DFT results

P, free-standing 2D crystal by r2SCAN -> theoretical energy band gap 2.2 eV
Y3AlO6 in Cm, no. 8, biaxially strained by +1.2% in the (001) plane by HSE06@PBE -> theoretical energy band gap 5.4 eV
InAl2Sb3 in P3m1, no. 156 by GW (G0W0@LDA) -> theoretical energy band gap 0.8 eV
Ba4PdO6 in R-3c, no. 167, biaxially strained by +1.6% in the (10-10) plane by HSE06@PBE -> theoretical energy band gap 2.9 eV
Zn6SSe5 in P3m1, no. 156 by HSE06@PBE -> theoretical energy band gap 2.4 eV
quartz (SiO2) in P3121, no. 152, biaxially strained by +2% in the (0001) plane by HSE06@PBE -> theoretical energy band gap 7.4 eV; vs experiment: unstrained SiO2 (quartz, P3121): band gap 9.0 eV (approximate)
HgZn3S3Se in P3m1, no. 156, uniaxial strain ∥ [1-100]: +3% by HSE06 -> theoretical energy band gap 1.9 eV
LaYAl2O6 in P4/mmm, +3% biaxial strain in the (001) plane by PBE -> theoretical energy band gap 2.7 eV
GaS in R-3m, -2.4% biaxial strain in the (0001) plane by r²SCANh -> theoretical energy band gap 2.5 eV; vs experiment: GaS (3-layer polytype, R-3m): band gap 2.55 eV (film, room-temperature photoluminescence)
HgSWO6 in P-421m by PBE -> theoretical energy band gap 1.6 eV
Ga4TeSe2S in P3m1, no. 156, uniaxial strain ∥ [11-20]: -1% by PBE0@PBE -> theoretical energy band gap 1.6 eV
zinc-blende GaAs in F-43m by HSE06 -> theoretical energy band gap 1.6 eV; vs experiment: band gap 1.42 eV (zincblende, 300 K, spectroscopic ellipsometry)